Within WC+SOC, KTl₂Bi in Fm3̄m is found to have a density of states within about 0.2 eV of the Fermi energy of 0.101 states/eV per atom.
Within LDA (VWN), PtIr in P-3m1 is found to have a density of states within about 0.2 eV of the Fermi energy of 1.287 states/eV per atom and an average electron speed at the Fermi level of 4.067 10⁵ m/s.
Within r2SCAN, Ba3MnO4F in C2/c is found to have a net magnetic moment μ of 0.4 μ_B/atom.
When unstrained BN (hexagonal, P63/mmc) is measured, the highest zone-centre phonon is 1370 cm⁻¹ (Lorentz oscillator parameters from literature infrared data). w-boron nitride in P6₃mc (+3% equibiaxial strain in (0001)) was studied in PBE (remark: without LO-TO splitting), where its highest-frequency Γ mode without LO–TO splitting equals 1075 cm-1.
Pd₃NiSi₄ in R3 was studied in PBEsol, where its volumetric mass density equals 7.630 g/cm³, its avg. NN distance rNN equals 2.459 Å, its cell parameter a equals 6.774 Å, its cell length c equals 8.056 Å and its mean Pd-site bond distance (CN = 13) equals 2.728 Å.
Within MACE-MPA-0 (machine-learned potential), TaW₃C₂N₂ in Pmm2 (-1% equibiaxial strain in (001)) is found to have an atomic volume of 10 A^3/atom.
Within LDA, ordered ZrS₀.₅Se₁.₅ in P3̄m1 (remark: doubtful: it includes the strain energy of another functional's geometry) is found to have a formation energy from the elements of -1.4 eV atom⁻¹.
TbGd₄Ag₂Sb in I4/mcm was studied in PBE+U, where its atomic volume equals 28 A^3/atom.
GaAlPSb in Pmm2 (-1% equibiaxial strain in (010)) was studied in r2SCAN (remark: without LO-TO splitting), where its highest-frequency Γ mode without LO–TO splitting equals 401 cm-1.
Within PBE, AuCuSn₂ in Pmma (under uniaxial strain of -1.5% in the [010] direction) is found to have an atomic volume of 22 A^3/atom.
As measured, V2O3 (R-3c) has an ordered moment of 1.2 μB (for V). corundum-type V2O3 in R-3c was studied in LDA, where its largest on-site spin moment equals 0.990 μ_B.
Within PET-OMAD-S (machine-learned potential), zinc germanium dinitride (ZnGeN₂) in P3m1 (uniaxial [112̄0] strain of +2.4%, laterally clamped) is found to have a strain energy of 5.469 meV per atom and an applied uniaxial stress (σ > 0 for tension) of 6.133 GPa.
ordered Sn₀.₂₅Ge₀.₇₅Se in Pm was studied in PBE, where its reciprocal of the direction-averaged inverse hole effective mass equals 0.414 m_0.
As measured, ZnS (P63mc) has a volume of 19.71 Å³/atom (8-layer polytype, diffraction). Within PBE, 8H-ZnS in P63mc is found to have an atomic volume of 20 A^3/atom.
Within PBE, SnGeO4 in Pmn21 is found to have a reciprocal of the direction-averaged inverse hole effective mass of 1.509 m_0.
Cd₂PI in R3m ((0001) biaxial strain, ε∥ = -1.5%, ε⊥ = 0) was studied in PBE+D3(BJ) (remark: without LO-TO splitting), where its highest-frequency Γ mode without LO–TO splitting equals 309 cm-1.
Within LDA, ZrNi₃ in Pm3̄m is found to have a min. optical phonon freq. at Γ (imag. as negative) of 159.3 cm-1.
In4Sb3P in P-43m was studied in PBE, where its bulk modulus B equals 41 GPa.
Within PET-OMat-S (machine-learned potential), LiCaGaP₂ in I4̄m2 is found to have a formation energy from the elements of -0.7 eV atom⁻¹.
Within PBE, KNbS₃ in R3m (under uniaxial strain of +1.5% in the [0001] direction) is found to have an atomic volume of 24 A^3/atom.
Experiment gives NiMn (P4/mmm) a volume of 11.89 Å³/atom (diffraction). NiMn in R-3m was studied in r2SCAN (remark: doubtful), where its atomic volume equals 10 A^3/atom.
Within PBE, Co₂Ir in I4/mmm (remark: not the ground state; without LO-TO splitting) is found to have a highest-frequency Γ mode without LO–TO splitting of 265 cm-1.
SiO2 in P6322 (+1.5% biaxial strain in the (11-20) plane, other dimensions held) was studied in PBE (remark: doubtful), where its reciprocal of the direction-averaged inverse hole effective mass equals 1.737 m_0.
Within PBEsol, B3 hafnium mononitride ((001) biaxial strain, ε∥ = +2.4%, ε⊥ = 0) is found to have a density of states within about 0.2 eV of the Fermi energy of 0.336 states/eV per atom, an average electron speed at the Fermi level of 7.258 10⁵ m/s, a strain energy of 22.02 meV per atom and an average in-plane stress (tensile positive) of 10.16 GPa.
When unstrained Ag2O (Pn-3m) is measured, the highest zone-centre phonon is 540 cm⁻¹ (powder, 300 K, far-infrared absorption). cuprite-type argentous oxide (+1.6% equibiaxial strain in (001)) was studied in MACE-MPA-0+D3(BJ) (machine-learned potential) (remark: without LO-TO splitting), where its highest-frequency Γ mode without LO–TO splitting equals 523 cm-1.
Within GFN1-xTB (tight binding), ordered InP₀.₈As₀.₂ in R3m is found to have an atomic volume of 27 A^3/atom.
Within PBEsol, Nb₂CP in P6₃/mmc is found to have a formation energy from the elements of -0.9 eV atom⁻¹.
Ti2Ta2Ru5Ni in P4mm (-3.6% uniaxial strain along [100]) was studied in LDA, where its density of states within about 0.2 eV of the Fermi energy equals 0.780 states/eV per atom.
Pb4Sn3Se7 in R-3m (R-3m order with 14% unlike pairs) was studied in PBE, where its calculated electronic band gap equals 0.0 eV.
Ti₂InC MAX phase (at 9 GPa) was studied in PBEsol, where its density of states within about 0.2 eV of the Fermi energy equals 0.296 states/eV per atom.
Within optB88-vdW, Ga5P2As2Sb in I-4m2 is found to have a calculated electronic band gap of 0.4 eV.
antiperovskite Fe₃GaC (FM ordering) was studied in PBEsol, where its density of states within about 0.4 eV of the Fermi energy equals 0.976 states/eV per atom, its near-EF spin polarization equals -37.14 % and its largest on-site spin moment equals 1.127 μ_B.